DFT results

LaCu2B2C [No. 139] / WC / volume per atom 12 Å³/atom
intermetallic Ti3CuAl2 [No. 123] / optPBE-vdW / volume per atom 16 Å³/atom
Ba3MgN [Pm-3m] / PET-MAD-S 1.6 (machine-learned potential) / volume per atom 35 Å³/atom
intermetallic Mn2FeAl [No. 123] / SevenNet-0 (machine-learned potential) / volume per atom 12 Å³/atom
iridium germanide (IrGe) [No. 198] / TM (remark: doubtful: the cell isn't fully relaxed) / volume per atom 14 Å³/atom; vs lab value: IrGe (Pnma): volume 15.37 Å³/atom (diffraction)
Mo4Se5Te3 [P3m1] / rVV10 / volume per atom 23 Å³/atom
tantalum niobium nitride (TaNbN2) [No. 189] / LDA / volume per atom 11 Å³/atom
TaNiTi2 [P4/mmm] / r2SCAN / volume per atom 15 Å³/atom
Mg5S4Te [No. 160] / r2SCAN / volume per atom 25 Å³/atom
Al4Se3S3 [No. 8], uniaxially strained by +0.5% along [001] / rVV10 / volume per atom 22 Å³/atom
chalcopyrite MgSiN2 / r2SCAN / volume per atom 11 Å³/atom
Al4BAs5 [No. 160] / r2SCAN / volume per atom 21 Å³/atom
B20 NiSi / PBEsol / volume per atom 11 Å³/atom; vs lab value: NiSi (Pnma): volume 12.15 Å³/atom (diffraction)
Ga3AlN3Sb [No. 8], -2.4% (001) biaxial strain / PBEsol / volume per atom 14 Å³/atom
L21 Co2FeAl / LDA / volume per atom 11 Å³/atom
niobium vanadium nitride (Nb2V4N3) [No. 5] / PET-OMat-S (machine-learned potential) / volume per atom 12 Å³/atom
Ir2SbAsTe2 [No. 6] / r2SCAN / volume per atom 22 Å³/atom
TiSi2-type TiGe2 / LDA / volume per atom 15 Å³/atom; vs lab value: volume 15.97 Å³/atom (diffraction)
TiB3N4 [No. 6] / PBEsol / volume per atom 8 Å³/atom
ScGaSb2Te6 [No. 160] / r2SCAN+rVV10 / volume per atom 31 Å³/atom
PdSnSb [F-43m] / BLYP / volume per atom 26 Å³/atom
lanthanum platinum silicide (La2Pt3Si) [No. 25] / PBEsol / volume per atom 22 Å³/atom
intermetallic Hf4InAl [No. 187] / LDA / volume per atom 20 Å³/atom
Sc3NiZn2 [P4/mmm] / LDA / volume per atom 16 Å³/atom